DFT results

Within PW91, iron(III) niobate (FeNbO$_4$) [Cmmm, no. 65] (nonmagnetic calculation) (remark: doubtful: it includes the strain energy of another functional's geometry) is found to have an energy relative to the ferromagnetically initialized state of 378.2 meV per Fe atom. Within PBE, GeSi$_4$C$_4$Sn [Imm2, no. 44] (-2% (001) biaxial strain) is found to have a distance from carbon to the furthest atom in its first coordination sphere of 1.955 Å and a strain component in the direction normal to (001) of 1.367 %. Within PBEsol, Ge2SSe [Pmmn] is found to have a formation enthalpy of -0.27 eV atom⁻¹. Pd$_2$PSb$_2$Br [P2$_1$, no. 4] was studied in vdW-DF, where its density of states within about 0.4 eV of the Fermi energy equals 0.375 states/eV per atom. GeSc$_4$Te$_7$ [P$\bar{3}$m1, no. 164] was studied in WC, where its electron effective mass equals 0.59 m_e. Measurements on HfO2 (P21/c) at ambient pressure find a volume of 11.53 Å³/atom (diffraction). Within PBEsol, rutile hafnium oxide (under 6 GPa) is found to have a mean atomic volume of 12.0 Å3/atom. NbMoSe2Te2 [P-6m2] (at 4.5 GPa) was studied in PBE+D3(BJ), where its mean atomic volume equals 20.7 Å3/atom. BAlSb$_2$ [R3m, no. 160] (under biaxial strain of +1% in the (0001) plane, other dimensions fixed) was studied in PBE (remark: doubtful: the average over energy may be far from the value at the Fermi level itself, and can even change the other way), where its density of states within about 0.2 eV of the Fermi energy equals 0.040 states/eV per atom. silver aluminate (AgAlO$_2$) [R3m, no. 160] (under 1.5 GPa) was studied in RPBE+D3+SOC, where its electron effective mass equals 0.32 m_e. Within SCAN, cubic strontium zirconate [Pm$\bar{3}$m, no. 221] is found to have a theoretical minimum vertical band gap of 4.203 eV. TlAlH$_4$ [I4/mcm, no. 140] (+4.5% (001) biaxial strain) was studied in CHGNet 0.3.0 (machine-learned potential), where its mean atomic volume equals 12.3 Å3/atom. Experimentally, BN (P63/mmc) has a = 2.504, c = 6.661 Å (hexagonal (h-BN)). boron nitride (BN) [P6$_3$/mmc, no. 194] was studied in rVV10 (remark: doubtful), where its lattice constant c equals 6.691 Å. Within PET-OMAD-S (machine-learned potential), HfZr$_2$O$_6$ [Immm, no. 71] is found to have a mean atomic volume of 10.7 Å3/atom. SnCr$_2$O$_4$ [Ama2, no. 40] was studied in r2SCAN, where its maximum spin magnetic moment on a single atom equals 2.920 μ_B. SnSe2O6 [P21/c] was studied in PBE, where its mean atomic volume equals 16.0 Å3/atom. Within PBEsol, Al3Te4 [Fd-3m] is found to have a formation enthalpy of -0.31 eV atom⁻¹. fluorite-type CoSi2 [Fm-3m] (at 12 GPa) was studied in PBE, where its softest optical mode frequency at q = 0 (negative if unstable) equals 364.1 cm⁻¹. A sheet of TiSeTe (on the lattice of MoSeTe) was studied in PET-OMAD-S (machine-learned potential), where its softest optical mode frequency at q = 0 (negative if unstable) equals 65.21 cm⁻¹. TaRu$_6$N$_7$ [R$\bar{3}$, no. 148] (in the TaNb$_6$N$_7$ lattice) was studied in PBEsol (remark: doubtful: the average over energy may be far from the value at the Fermi level itself, and can even change the other way), where its density of states within about 0.4 eV of the Fermi energy equals 0.481 states/eV per atom. Within LDA, Co2NiGe6 [P-3m1] (at 3 GPa) is found to have a mean atomic volume of 14.0 Å3/atom. Li$_2$TaNbO$_6$ [R3, no. 146] (+1.5% (0001) biaxial strain) was studied in PET-OMat-S (machine-learned potential), where its E$_{strain}$ equals 3.159 meV/atom and its average in-plane stress (tensile positive) equals 2.950 GPa. KAg$_3$Se$_2$ [C2/m, no. 12] (under biaxial strain of +3% in the (010) plane, other dimensions fixed) was studied in r2SCAN, where its E$_{strain}$ equals 8.664 meV/atom and its average in-plane stress (tensile positive) equals 1.816 GPa. Within PET-OMAD-S+D3(BJ) (machine-learned potential), LiCuO$_2$ [C2/m, no. 12] is found to have a softest optical mode frequency at q = 0 (negative if unstable) of 178.1 cm⁻¹. Ga3AlN3P [P3m1] (+0.75% biaxial strain in the (0001) plane) was studied in PBE, where its a-axis lattice constant equals 3.387 Å, its lattice constant c equals 11.13 Å, its ρ equals 4.643 g/cm3, its mean NN distance equals 1.997 Å, its smallest first-neighbour distance of nitrogen equals 1.896 Å and its distance from nitrogen to the furthest atom in its first coordination sphere equals 2.048 Å.